Mn₂YH₆ (space group F-43m) | DFT-r2SCAN | atomic volume 8.2 Å³/atom
KSb (space group Pnma) | DFT-r2SCAN | atomic volume 38.4 Å³/atom; vs measured: KSb (P21/c): volume 37.39 Å³/atom (diffraction)
BeNiSi (space group Pnma) | DFT-r2SCAN | atomic volume 10.1 Å³/atom
ZnNiYSi₂ (space group P4/nmm) | DFT-r2SCAN | atomic volume 15.7 Å³/atom
K5Na2Mg7H8F13 (space group P-4m2) | DFT-r2SCAN | atomic volume 12.3 Å³/atom
CoCu5AgBe3 (space group P4mm) | DFT-r2SCAN | atomic volume 10.7 Å³/atom
Ni₂V₃SiO (space group Fd-3m) | DFT-r2SCAN | atomic volume 11.0 Å³/atom
Bi₄SnSb₄Se (space group I4) | r²SCAN+rVV10 | atomic volume 31.5 Å³/atom
V₂MgCN₂ (space group P6₃/mmc) | DFT-PBEsol | atomic volume 9.0 Å³/atom
Os₄Ni₂Sc₃ (space group I4₁/amd) | DFT-r2SCAN | atomic volume 15.6 Å³/atom
BiNb₉ (space group P4/nmm) | DFT-r2SCAN | atomic volume 19.4 Å³/atom
AlGa₂As₃ (space group P3m1) | HSEsol | atomic volume 22.4 Å³/atom
Sc5HfTi2N8 (space group P2/m) | DFT-r2SCAN | atomic volume 10.8 Å³/atom
Bi₃ThYTe (space group P4/nmm), without spin polarization | r²SCAN+rVV10 | atomic volume 30.7 Å³/atom
Co₄FeMn (space group P3m1) | DFT-r2SCAN | atomic volume 11.5 Å³/atom
Ga₃TlO₆ (space group Cm) | DFT-HSE06 | atomic volume 11.8 Å³/atom
FeTaB₃ (space group Cmcm) | DFT-r2SCAN | atomic volume 8.8 Å³/atom
KBiC₂O₆ (space group P2₁) | rev-vdW-DF2 | atomic volume 13.4 Å³/atom
Mg2Zn5Al2O14H14Br4Cl2F4 (space group P-1) | r²SCAN+rVV10 | atomic volume 12.4 Å³/atom
RuZrSi₂ (space group Cmcm) | DFT-r2SCAN | atomic volume 15.3 Å³/atom
AlSi₂C₂N (space group Pmn2₁) | DFT-r2SCAN | atomic volume 10.4 Å³/atom
Ga₂In₂ZnO₇ (space group P6₃mc) | DFT-PBEsol | atomic volume 11.6 Å³/atom
WOs2Al3Ge2 (space group P4/mmm) | DFT-r2SCAN | atomic volume 14.2 Å³/atom
Rh₃Mg₂Dy (space group P-3m1) | DFT-r2SCAN | atomic volume 16.4 Å³/atom